r²SCAN run on Cs₃SrCa₂F₉ (space group P-3m1) finished: formation energy per atom = -3.72 eV per atom
r²SCAN run on EuGe2-type SrGe₂ finished: formation energy per atom = -0.57 eV per atom
r²SCAN+rVV10 run on La4BiAs2 (space group Cmcm) finished: formation energy per atom = -1.41 eV per atom
r²SCAN run on Mn₆Ru₆Ga₃Ge (space group R-3m) finished: formation energy per atom = -0.33 eV per atom
r²SCAN+U run on Li₃Mn₄PaO₁₂ (space group Im-3) finished: formation energy per atom = -2.30 eV per atom
r²SCAN run on Sr₂PtAuIn₄ (space group Amm2) finished: formation energy per atom = -0.71 eV per atom
r²SCAN run on La₄Co₂Rh (space group I-42d) finished: formation energy per atom = -0.14 eV per atom
r²SCAN+U+rVV10 run on C₄H₁₆Mo₄N₂O₁₄ (space group P-1) finished: formation energy per atom = -1.02 eV per atom
r²SCAN run on Co5Al3 (space group Cmmm) finished: formation energy per atom = -0.38 eV per atom
r²SCAN run on Sr₂Pt₄AuGe₃ (space group P-4m2) finished: formation energy per atom = -0.76 eV per atom
r²SCAN run on Ti5Mn7 (space group P-3m1) finished: formation energy per atom = -0.10 eV per atom
r²SCAN run on LiEuErS3 (space group C2/m) finished: formation energy per atom = -2.24 eV per atom
r²SCAN+rVV10 run on Nb₃SBr₆Cl (space group P3m1) finished: formation energy per atom = -1.25 eV per atom
r²SCAN run on Y₆Co₂Zn (space group Immm) finished: formation energy per atom = -0.12 eV per atom
r²SCAN run on MgIr₂Si (space group Fm-3m) finished: formation energy per atom = -0.59 eV per atom
r²SCAN run on L12 PtCu₃ finished: formation energy per atom = -0.16 eV per atom; vs experiment: formation enthalpy -43.19 kJ/mol (powder, direct synthesis calorimetry)